Calculated properties

r2SCANh gives CsNa2BiBr6 (R3) (-1.2% (0001) biaxial strain) a calculated smallest direct gap of 4.553 eV.
DFT-HSE06 predicts that Li2YAlSe2S2 (C2) has a lowest optical phonon at the zone centre (negative if imaginary) of 78.38 cm⁻¹.
DFT-r2SCAN gives AgTeO (P1) a calculated band gap of 1.40 eV.
r2SCAN+rVV10 gives SnMgSe2 (P6_3mc) (under uniaxial strain of +1.6% in the [1-100] direction, other dimensions fixed) a mean distance to the nearest neighbour of 2.640 Å, a shortest distance from Mg to its first shell of neighbours of 2.547 Å and a longest distance from Mg to its first shell of neighbours of 2.653 Å.
HISS gives InGaAsP (P-4m2) a calculated band gap of 1.67 eV.
rVV10 gives LaFBr2 (P6_3/mmc) a formation energy of -3.02 eV/atom.
DFT-HSE06 gives Ga2Al3As5 (Cm) (-1.6% uniaxial strain parallel to [100]) (remark: without LO-TO splitting) a highest zone-center phonon of 379 cm-1.
DFT-HSE06 predicts that Ga3Al2PAs4 (R3m) (-2.4% uniaxial strain parallel to [11-20]) (remark: without LO-TO splitting) has a highest zone-center phonon of 393 cm-1.
DFT-PBEsol predicts that Sc3CoAl3Ga2 (P-62m) has a formation energy of -0.67 eV/atom.
DFT-HSE06 predicts that KNa3SiCN4 (Cm) has a calculated band gap of 2.20 eV.
SCAN+rVV10 predicts that NaCdP (F-43m) (keeping the NaCdAs lattice) has a calculated smallest direct gap of 0.237 eV.
DFT-r2SCAN gives Zr3GeO8 (I-42m) a static dielectric constant of 23.1.
r2SCAN+rVV10 predicts that LuLaN2 (R-3m) has a formation energy of -1.79 eV/atom.
PET-OMAD-S (machine-learned potential) predicts that CdY4Zn2Al (R-3m) has an elastic constant C44 of 24.76 GPa, a Poisson's ratio (Hill average) of 0.288, a longitudinal speed of sound in a polycrystal of 4.156 km/s, a transverse speed of sound in a polycrystal of 2.268 km/s and an elastic Debye temperature of 264.8 K.
DFT-HSE06 predicts that wolframite-type MgWO4 (P2/c) (+1.6% biaxial strain in the (001) plane) has a calculated band gap of 4.83 eV. As measured, unstrained MgWO4 (wolframite, monoclinic, P2/c) has a band gap of 4.06 eV.
DFT-PBEsol predicts that Mg3Zn2O5 (I4/mmm) (strained +5.4% in shear between [001] and [100]) has an energy relative to the unstrained cell of 9.952 meV/atom and a shear stress of 6.199 GPa.
rVV10 gives In2Sb2S3Se3 (R3m) (+2% (0001) biaxial strain) an energy relative to the unstrained cell of 5.963 meV/atom and a mean in-plane stress, positive in tension of 1.813 GPa.
DFT-PBEsol predicts that A15 V3Ir (Pm-3n) (+1.2% (111) biaxial strain) has a volume of 13.4 Å³/atom. Measurements on unstrained V3Ir (Pm-3n) find a volume of 13.70 Å³/atom (diffraction).
HSE12s gives Au2AgIn2Sn (P-4m2) (ε_biax = -2.25% in the (001) plane, all other strains zero) (remark: without LO-TO splitting) a highest zone-center phonon of 162 cm-1.
vdW-DF2 gives Ta4AlSi (I422) a volume of 17.5 Å³/atom.
PET-MAD-S 1.6 (machine-learned potential) predicts that ScZn2 (P6/mmm) has a lowest optical phonon at the zone centre (negative if imaginary) of 109.7 cm⁻¹.
DFT-PBEsol gives Ni2Al (I4/mcm) (under 8 GPa pressure) a volume of 11.3 Å³/atom.
PET-MAD-S 1.6 (machine-learned potential) predicts that In4SnS3 (I4/mmm) has an elastic constant C44 of 5.93 GPa, a Poisson's ratio (Hill average) of 0.364, a longitudinal speed of sound in a polycrystal of 3.671 km/s, a transverse speed of sound in a polycrystal of 1.697 km/s and an elastic Debye temperature of 198.5 K.
PET-MAD-S 1.6 (machine-learned potential) predicts that CdInAsS (R3m) has a volume of 27.0 Å³/atom.